Calculations on MnCaSrSe3 [Cmcm, No. 63] with HSE06 (remark: not the ground state) yield a theoretical widest gap near the Fermi level of 2.163 eV, a theoretical gap between filled and empty levels of 2.163 eV and a largest spin moment on one atom of 4.430 μB.

With r²SCAN, we obtain for a neutral vacant Zn site (Va_Zn) (6-fold site) in Sn2Zn3MgO8 [Imm2, No. 44] (28-atom supercell) a largest spin moment on one atom of 0.337 μB.

With r²SCAN, we obtain for Ca substituting for Lu in FrLuS2 [P63/mmc] (1 in 8) (remark: doubtful) a net spin moment of the cell of 0.333 μB and a largest spin moment on one atom of 0.021 μB.

Calculations on a neutral S antisite on the Te site (S_Te) (site 1 of 7) in W4STe7 [P3m1, No. 156] (36-atom cell, chemical potentials of the pure elements) with rVV10 yield a formation energy of -1.26 eV.

With HSE06, we obtain for the (100) surface of Ga2AlNP2 [I-4m2] (7.3 Å film) a surface energy of 0.81 J/m².

With HSE06, we obtain for In8AgCa2 [P4/mmm, No. 123] a density of states within about 0.4 eV of the Fermi level of 0.369 states/eV per atom.

Calculations on the (001) surface of Bi4Sc5Se [I4/mmm, No. 139] (14.6 Å thick layer) with HISS (remark: doubtful) yield a work function of 3.84 eV.

Calculations on a Ru-on-vanadium substitution (Ru_V) in V2Ta Laves phase [Fd-3m, No. 227] (substituted fraction x = 1/16) with r²SCAN yield a density of states within about 0.4 eV of the Fermi level of 1.097 states/eV per atom.

With PBEsol+SOC, we obtain for MnFeAs [F-43m] a magnetic moment of 0.67 μB per atom.

With HISS, we obtain for the (110) surface of HgZnSSe [P2221] (4.1 Å film) a theoretical smallest direct gap of 3.067 eV.

With r²SCAN, we obtain for rubidium pentafluoroantimonate(III) [Cmcm, No. 63] (remark: doubtful) a hole mass (harmonic mean over directions) of 7.237 m_e.

With HISS, we obtain for the (11-20) surface of TiMgN2 [R-3m, No. 166] (13.5 Å thick layer) a theoretical band gap of 2.14 eV.

Calculations on L12 Pt3Mn [Pm-3m, No. 221] with PBEsol+DMFT yield a largest lasting moment of a d shell in the paramagnet of 3.961 μB and a largest instantaneous moment of a d shell of 4.067 μB.

Calculations on Cl substituting for Se (site 1 of 2) in Hf5S8Se2 [P3m1] (1 in 6) with rVV10 (remark: doubtful: the moment doesn't fit the electron count, so bands are partly filled on this k-mesh) yield a theoretical widest gap near the Fermi level of 0.232 eV and a theoretical gap between filled and empty levels of 0.000 eV. Measurements on undoped HfS1.6Se0.4 (alloy, P-3m1) find a band gap of 1.73 eV (300 K, optical absorption edge).

Calculations on a (0001) surface slab of Sn2Sc6O (approximately 10 Å thick, indexed in the ordered unit cell, with Ga on the outermost Sc sites) with GGA-PBEsol yield a density of states within about 0.2 eV of the Fermi level of 0.662 states/eV per atom.

With PBEsol+SOC, we obtain for a (001) surface slab of ZrCr2S4 (approximately 11 Å thick, indexed in the ordered unit cell, with O on the outermost S sites) a density of states within about 0.2 eV of the Fermi level of 0.363 states/eV per atom, a largest spin moment on one atom of 2.669 μB and a largest orbital moment on one atom, in size of 0.015 μB.